At the the study of adsorption in HSE06 (starting from r2SCAN's structures) level, the (110) surface of InGa7As8 (space group F-43m) (remark: on one of two sides that nearly tie) shows a CO adsorption energy (HSE06) of -0.23 eV.
At the r2SCAN meta-GGA level, Mn4Ge (space group I4/m, no. 87) shows an E_form of -0.1 eV/atom.
According to r2SCAN meta-GGA, a neutral Te vacancy in GaSiTe (space group R-3m) (Te-rich) has a defect formation enthalpy ΔHf of 2.5 eV.
At the r2SCAN meta-GGA level, ScTi2VC4 (space group Cmmm, no. 65) shows an incompressibility of 250 GPa.
At the HSE06 hybrid DFT level, MgZnSn2As4 (space group I-4, no. 82) shows a calculated lowest direct bandgap of 0.92 eV and a calculated Eg^SOC of 0.82 eV.
According to r2SCAN meta-GGA, La17Sn6WO36 (space group P1, no. 1) has an E_form of -3.1 eV/atom.
According to r2SCAN+rVV10, In7GaSe20 (space group Cm) has an E_form of -0.4 eV/atom.
Measurements on InP (P63mc) find an electron mass of 0.078 m_e (nanostructure, along c, magneto-photoluminescence up to 29 T). According to r2SCAN+rVV10, wurtzite InP has an electron density-of-states effective mass of 0.09 m_e, a hole DOS mass of 1.10 m_e, a smallest vertical gap to the next band up among states near the conduction band edge of 0.34 eV, a m*e along the lightest axis of 0.08 m_e, a maximum directional electron effective mass of 0.10 m_e and an absolute CBM offset between spin channels of 0.00 eV.